DFT results

Crystal, Space group, System, expt., Method, Remark, Result
Ni2GeSi, -, "(100)-oriented film, approximately 9 Å thick, with V on the outermost Ge sites", -, DFT-PBEsol, -, magnetization M 0.25 μB per atom
Pd2GeSi, P21, -, -, DFT-PBE, -, V/N 15.8 Å³/atom
Pt2Mo-type VNi2, "Immm, orthorhombic", "(001) face, 11.3-Å-thick slab", -, WC, doubtful: it includes the strain energy of another functional's geometry, surface energy 3.05 J/m²
In2Ga3AlN6, "P3m1, trigonal", "C replacing N (site 6 of 6), 1 out of 24", -, r2SCAN+D3(BJ), "doubtful: the moment doesn't fit the electron count, so bands are partly filled on this k-mesh", total spin magnetic moment of the cell 0.625 μB; maximum spin magnetic moment on a single atom 0.196 μB
tetragonal Sr2MgWO6, -, -, -, PET-OMAD-S+D3(BJ) (machine-learned potential), -, V/N 12.0 Å³/atom
tetragonal BaTiO3, -, "neutral O vacancy (2-fold site), 40 atoms per supercell", "undoped BaTiO3 (perovskite, P4mm): band gap 3.3 eV (approximate)", DFT-r2SCAN, -, theoretical largest spacing between adjacent energy levels near the Fermi level 2.177 eV; theoretical gap between the highest occupied and lowest unoccupied levels 0.000 eV
WMoS2Se2, "P-6m2, hexagonal", "neutral S vacancy, 24 atoms per supercell", "WMoS2Se2 (alloy, P63/mmc): optical gap 1.74 eV (nanostructure, UV-Vis absorbance)", DFT (LDA), -, theoretical largest spacing between adjacent energy levels near the Fermi level 0.225 eV; theoretical gap between the highest occupied and lowest unoccupied levels 0.225 eV
YInSc4N6, "Cmmm, orthorhombic", "neutral In-on-Sc antisite (site 2 of 2), 24 atoms per supercell", -, DFT-PBEsol, -, theoretical largest spacing between adjacent energy levels near the Fermi level 0.581 eV; theoretical gap between the highest occupied and lowest unoccupied levels 0.581 eV
1T-CoTe2, -, "2D sheet, 1 monolayer", -, rev-vdW-DF2, -, formation energy -0.06 eV per atom
WMoSi4, -, "(010)-oriented film, approximately 8 Å in thickness, {001}-oriented with respect to the parent tetragonal axes", -, PW91, doubtful, DOS near EF (about ±0.2 eV) 0.472 states/eV per atom
HfTaCN, "R3m, rhombohedral", "neutral Ta vacancy, 28 atoms per supercell, pure elements as reference", -, PET-OMAD-S (machine-learned potential), -, formation energy E_f 3.13 eV
Y2C electride, -, "(11-20) face, 10.7-Å-thick slab", -, DFT-r2SCAN, -, surface energy 1.39 J/m²